DFT results

When RbI (Fm-3m) is measured, the volume is 49.47 Å³/atom (diffraction). revPBE gives rock-salt RbI [Fm-3m] an atomic volume of 57.3 Å^3/atom.
MACE-MPA-0 (machine-learned potential) gives As1 Br1 Hg1 Zn1 [R3m] an atomic volume of 30.7 Å^3/atom.
DFT-r2SCAN predicts that NaFeBr4 [P4/mmm] has an atomic volume of 34.9 Å^3/atom.
DFT-PBEsol gives ordered AlAs0.25Sb0.75 [Amm2] an atomic volume of 27.5 Å^3/atom.
PET-OMAD-S (machine-learned potential) predicts that O6 Pb2 Sn1 Zr1 [R3m] has an atomic volume of 14.1 Å^3/atom.
SevenNet-0 (machine-learned potential) predicts that Co1 Fe1 Mn2 Ti2 V2 [P4mm] (+2% [001] uniaxial strain) has an atomic volume of 12.4 Å^3/atom.
DFT-PBEsol predicts that ordered W0.5Mo0.5Ge0.5Si1.5 [Cm] has an atomic volume of 13.7 Å^3/atom.
DFT-PBE predicts that Mg2 N5 P3 Si4 Zn2 [P1] (-2% [100] uniaxial strain) has an atomic volume of 13.7 Å^3/atom.
Measurements on LaTiO3 (Pm-3m) find a volume of 12.05 Å³/atom (diffraction). SevenNet-l3i5 (machine-learned potential) gives LaTiO3 (lanthanum titanium trioxide) [R-3c] an atomic volume of 12.5 Å^3/atom.
In experiments on Rh (Fm-3m), the volume is 13.75 Å³/atom (diffraction). GFN1-xTB (tight binding) predicts that Rh (rhodium) has an atomic volume of 14.2 Å^3/atom.
PBE+U gives Rb2Cr2O3F2 [Cm] an atomic volume of 19.6 Å^3/atom.
RPBE gives RuPdGe2 [Pmn21] (+0.75% biaxial strain in the (100) plane) an atomic volume of 16.0 Å^3/atom.
In the lab, unstrained As2 Ca1 Cd2 (P-3m1) shows a volume of 23.99 Å³/atom (diffraction). SevenNet-0 (machine-learned potential) gives As2 Ca1 Cd2 [P-3m1] (under biaxial strain of -1.5% in the (0001) plane) an atomic volume of 24.6 Å^3/atom.
DFT (LDA) gives Mn1 Ni2 [P-3m1] an atomic volume of 10.0 Å^3/atom.
DFT-PBEsol predicts that GeSi3O8 [C2] has an atomic volume of 14.8 Å^3/atom.
SevenNet-l3i5 (machine-learned potential) gives Hf3ZrN2 [Imma] an atomic volume of 15.8 Å^3/atom.
DFT-PBE gives Br1 Ca1 Sb1 [Fmmm] an atomic volume of 30.0 Å^3/atom.
DFT (LDA) predicts that ordered Hg0.5Zn0.5S [P3m1] (at 6 gigapascals) has an atomic volume of 20.1 Å^3/atom.
DFT-PBE gives Cd1 Zn11 [Pmm2] (under biaxial strain of +1% in the (100) plane) an atomic volume of 15.9 Å^3/atom.
As measured, Ce1 Sn3 (Pm-3m) has a volume of 26.14 Å³/atom (diffraction). DFT-PBEsol gives Ce1 Sn3 [Pm-3m] an atomic volume of 24.9 Å^3/atom.
DFT-PBEsol predicts that InGaTe3 [R32] has an atomic volume of 29.6 Å^3/atom.
Experimentally, TiRu (Pm-3m) has a volume of 14.42 Å³/atom (diffraction). DFT-PBE gives B2 TiRu [Pm-3m] an atomic volume of 14.6 Å^3/atom.
rSCAN gives As1 Ga1 In2 P2 [P3m1] an atomic volume of 24.8 Å^3/atom.
Measurements on unstrained Al2O3 (C2/m) find a volume of 9.37 Å³/atom (diffraction). DFT (LDA) predicts that theta-alumina (-0.8% [010] uniaxial strain) has an atomic volume of 9.2 Å^3/atom.
GFN1-xTB (tight binding) gives ordered AlAs0.75Sb0.25 [Cm] (under biaxial strain of +1.5% in the (010) plane) an atomic volume of 23.0 Å^3/atom.
MACE-MPA-0 (machine-learned potential) predicts that Cr1 N5 Ti3 Zr1 [I4mm] has an atomic volume of 10.1 Å^3/atom.
DFT-PBEsol gives Mn4InAlB4 [Cmmm] (spins ferromagnetic) an atomic volume of 9.6 Å^3/atom.
SevenNet-0 (machine-learned potential) predicts that Co1 Ni2 Sn6 [P-3m1] has an atomic volume of 20.6 Å^3/atom.
In experiments on Ni (Fm-3m), the volume is 10.94 Å³/atom (diffraction). DFT-PBEsol gives Ni [Fm-3m] (spins alternating (001) planes) an atomic volume of 10.3 Å^3/atom.
AM05 predicts that Pb2 Se4 Sn1 [Ama2] has an atomic volume of 29.0 Å^3/atom.
In the lab, Fe2Sn (P63/mmc) shows a volume of 13.45 Å³/atom (diffraction). PET-OMat-S (machine-learned potential) predicts that Fe2Sn [Cmmm] has an atomic volume of 15.2 Å^3/atom.
GFN1-xTB (tight binding) gives Al7 As2 P3 Sb2 [R3m] an atomic volume of 22.4 Å^3/atom.